DFT results

- BaPb3S4 (Cmmm): PBEsol (remark: without LO-TO splitting) top optical phonon 249 cm⁻¹
- rhombohedral Au1 C4 K3 N4 (R3c): r2SCAN (remark: without LO-TO splitting) top optical phonon 2144 cm⁻¹
- PdSb2 (Pnnm): PBEsol (remark: without LO-TO splitting) top optical phonon 207 cm⁻¹
- trigonal Cd5 Hg1 Se3 Te3 (P3m1): PBEsol (remark: without LO-TO splitting) top optical phonon 188 cm⁻¹
- trigonal Rb1 Rh1 S2 (P$\bar{3}$m1): PET-OMAD-S (machine-learned potential) (remark: without LO-TO splitting) top optical phonon 326 cm⁻¹
- zircon-type HfSiO$_{4}$, ε$_{biax}$ = +1.5% in the (001) plane: r2SCAN (remark: without LO-TO splitting) top optical phonon 1007 cm⁻¹ [lab value: unstrained HfSiO4 (I41/amd): highest zone-centre phonon = 1022 cm⁻¹ (powder, Raman spectroscopy)]
- tetragonal Ca1 La2 Zn1 (P4/mmm), ε$_{biax}$ = +1.6% in the (100) plane: r2SCAN (remark: without LO-TO splitting) top optical phonon 129 cm⁻¹
- SrAl2C2 (P-3m1): WC (remark: without LO-TO splitting) top optical phonon 564 cm⁻¹
- orthorhombic Ag1 Pt1 V1 W1 (Pmmm): PBEsol (remark: without LO-TO splitting) top optical phonon 230 cm⁻¹
- MgCdZn2Te4 (P-42m): r2SCAN (remark: without LO-TO splitting) top optical phonon 265 cm⁻¹
- tetragonal Au1 Cu3 Pd2 (P4/mmm): r2SCAN (remark: without LO-TO splitting) top optical phonon 212 cm⁻¹
- orthorhombic Br5 Fr1 K4 (Immm): r2SCAN (remark: without LO-TO splitting) top optical phonon 140 cm⁻¹